We ran r²SCAN+D3(BJ) on C₆H₁₄Se₅ (No. 5) (at 3 gigapascals) (remark: doubtful) and found that its hole effective mass (harmonic mean over directions) is 1.337 m_0. When CdMnSc₂C (No. 123) (lattice parameters set to Sc₂MnAuC values) is calculated with DFT-PBEsol, the mean nearest-neighbour distance is 2.226 Å and the mean bond length between the Cd site and its 12 nearest neighbours is 3.011 Å. We ran r²SCAN+rVV10 on C₄H₁₂F₄O₂Te₂Ge₂ (No. 2) (at 4.5 gigapascals) and found that its average electron effective mass is 0.67 m_0. When WSnAg₂O₆ (No. 146) is calculated with DFT-PBEsol (remark: doubtful), the hole effective mass (harmonic mean over directions) is 2.611 m_0. When Sb6WO12 (R-3) is calculated with DFT (r2SCAN), the volume is 16.3 Å³ per atom. When rhombohedral TaBiBa₂O₆ (uniaxially strained by -0.8% along [112̄0]) is calculated with DFT-PBEsol (remark: doubtful: the cells may differ in a second way, such as a distortion that only some of them made, so their differences needn't come from the stated change), the computed smallest direct gap is 2.431 eV. Measurements on TaBiBa2O6 (R-3) find a band gap of 3.2 eV (film, 40 nm, optical absorption). When Sn3Si (Imm2) (at 1 GPa) is calculated with SOGGA, the volume is 29.7 Å³ per atom. When CsBiSe2 (R3m) is calculated with B3PW91, the computed smallest direct gap is 2.371 eV. When NiRh2Ge3 (P-3m1) is calculated with SCAN, the DOS within ~0.2 eV of E_F is 0.480 states/eV per atom. We ran r²SCAN+rVV10 on Ge3Bi2Se6 (R3m) (at 2 GPa) and found that its lattice constant a is 3.920 Å, its cell length c is 60.27 Å, its ρ is 6.891 g/cm3, its mean nearest-neighbour distance is 2.727 Å, its shortest Se–neighbor distance in the first coordination shell is 2.593 Å and its longest Se–X distance (X = first-shell neighbor) is 3.069 Å. We ran DFT (LDA) on wurtzite MgS and found that its c33 is 71.86 GPa, its c44 is 17.85 GPa, its ν_VRH is 0.370, its polycrystalline P-wave velocity is 6.236 km/s, its polycrystalline shear wave velocity is 2.833 km/s and its Debye temperature Θ_D from the average sound velocity is 337.7 K. When Pd₃Ni (No. 65) is calculated with DFT (r2SCAN), the volume is 14.1 Å³ per atom.